Computed values

InBi2Se4 (R-3m, no. 166) was studied in hybrid DFT (HSE06), where its calculated energy band gap equals 0.00 eV. Within rVV10, C4H12Sb10S8 (P-1, no. 2) (at 2 GPa) is found to have a calculated energy band gap of 0.68 eV. AlGaS2Se (Cmc21) (-1.6% biaxial strain in the (010) plane) was studied in vdW-DF-cx, where its calculated energy band gap equals 2.40 eV. Within DFT (r2SCAN), Ti4Pd4Cu4Ga2AlIn (I-42m, no. 121) is found to have a calculated energy band gap of 0.00 eV. In2Zn2O5 (P-3m1, no. 164) was studied in hybrid DFT (HSE06), where its calculated energy band gap equals 2.53 eV. Measurements on In2Zn2O5 (phase not stated) find a band gap of 2.9 eV (3.6e+20 carriers per cm³). Within hybrid DFT (HSE06), KGe6 (Cmcm, no. 63) is found to have a calculated energy band gap of 0.00 eV. BaMoS4 (I4_1/a, no. 88) (+2.4% biaxial strain in the (001) plane) was studied in AM05, where its calculated energy band gap equals 1.10 eV. Within PBE0, Sn2TiO4 (P4_2/mbc, no. 135) is found to have a calculated energy band gap of 2.69 eV. When it is measured, the optical gap is 1.5 eV (roughly, the onset of the photovoltage, at an unstated temperature, by surface photovoltage spectroscopy, on a powder). Within AM05, Pb4SbAsBr2 (I-4m2, no. 119) is found to have a calculated energy band gap of 0.00 eV. Within hybrid DFT (HSE06), Ge4SiC (P3m1, no. 156) (-2% biaxial strain in the (0001) plane) is found to have a calculated energy band gap of 0.00 eV. Within hybrid DFT (HSE06), Sr2LuFeO6 (Fm-3m, no. 225) is found to have a calculated energy band gap of 1.81 eV. Within r2SCAN+D3(BJ), ZrMo2Se8 (P-3m1, no. 164) is found to have a calculated energy band gap of 0.36 eV.